monoclinic TlBa2ReO6 in P21/c
functional: DFT-r2SCAN
volume: 16.6 Å³/atom

trigonal Sb2Te3 in P-3c1
functional: r2SCAN+rVV10
volume: 34.2 Å³/atom
experiment: Sb2Te3 (R-3m): volume = 31.24 Å³/atom (diffraction)

trigonal Ca20PbHgSn6As6Se18 in P-31m
functional: DFT-PBEsol
volume: 26.2 Å³/atom

orthorhombic Ta3GaN in Cmcm
functional: DFT-r2SCAN
volume: 14.3 Å³/atom

monoclinic Ta3Ag2 in C2/m
functional: DFT-r2SCAN
volume: 17.8 Å³/atom

ScGa3N4 in Pmn21
functional: DFT-r2SCAN
volume: 12.1 Å³/atom

orthorhombic Zn15PdTe15 in Pmn21
functional: DFT-r2SCAN
volume: 28.0 Å³/atom

cubic Na2ZnF4 in Fd-3m
functional: DFT-r2SCAN
volume: 13.0 Å³/atom

tetragonal Mn8AlSi7N16 in P-4
functional: DFT-r2SCAN
volume: 10.6 Å³/atom

orthorhombic LiSn2As3 in Cmc21
functional: DFT-r2SCAN
volume: 27.2 Å³/atom

orthorhombic TlVO2F2 in Cmcm
functional: r2SCAN+rVV10
volume: 16.6 Å³/atom

orthorhombic Be18Hf18TiTe18 in Pmm2
functional: r2SCAN+rVV10
volume: 20.5 Å³/atom